Formula & Symmetry & Method & Heat of formation [eV atom⁻¹] & experimental value \\
\hline
Rb3KZn2Pb2 & Pm & r²SCAN & -0.2 & - \\
La₄Cu₂O & No. 139 & r²SCAN & -0.9 & - \\
La₈Co₂Pt₃ & No. 12 & r²SCAN & -0.5 & - \\
Zr₂CoRh & No. 26 & r²SCAN & -0.5 & - \\
Er₆Mn₂₃ & No. 225 & r²SCAN & -0.1 & - \\
C14 YMg₂ & No. 194 & r²SCAN & -0.1 & formation enthalpy -36.01 kJ/mol (calorimetry) \\
Sc₂AuGa₃ & No. 156 & r²SCAN & -0.7 & - \\
Cu₂NpBr₆ & No. 14 & r2SCAN+U+rVV10 & -1.1 & - \\
Y₆Bi₂SbTe₃ & No. 12 & r2SCAN+rVV10 & -1.4 & - \\
Sc₂SeO₆ & No. 150 & r²SCAN & -2.4 & - \\
CsSmMo₂O₈ & No. 164 & r²SCAN & -2.6 & - \\
Cs₂KLuSb₂ & No. 72 & r2SCAN+rVV10 & -0.8 & - \\
Ag₂F₃ & No. 99 & r²SCAN & -1.2 & - \\
Hf₂CrB₂ & No. 127 & r²SCAN & -0.6 & - \\
SnSb₆Te₁₀ & No. 166 & r2SCAN+rVV10 & -0.2 & - \\
TaMnAl & No. 74 & r²SCAN & -0.3 & - \\
Sr₃EuZr₄O₁₂ & No. 6 & r²SCAN & -3.6 & - \\
Y₃CS₂ & No. 71 & r²SCAN & -1.8 & - \\
Y₂NiPdGa₄ & No. 38 & r²SCAN & -0.8 & - \\
Cu8Zn3 & C2/m & r²SCAN & -0.1 & - \\
TaCo₂B₃ & No. 62 & r²SCAN & -0.5 & - \\
LaNi₂In₂ & No. 12 & r²SCAN & -0.4 & - \\
Rb3HoTm2O6 & C2/m & r²SCAN & -3.0 & - \\
KTlTcF6 & P-31c & r²SCAN & -2.6 & - \\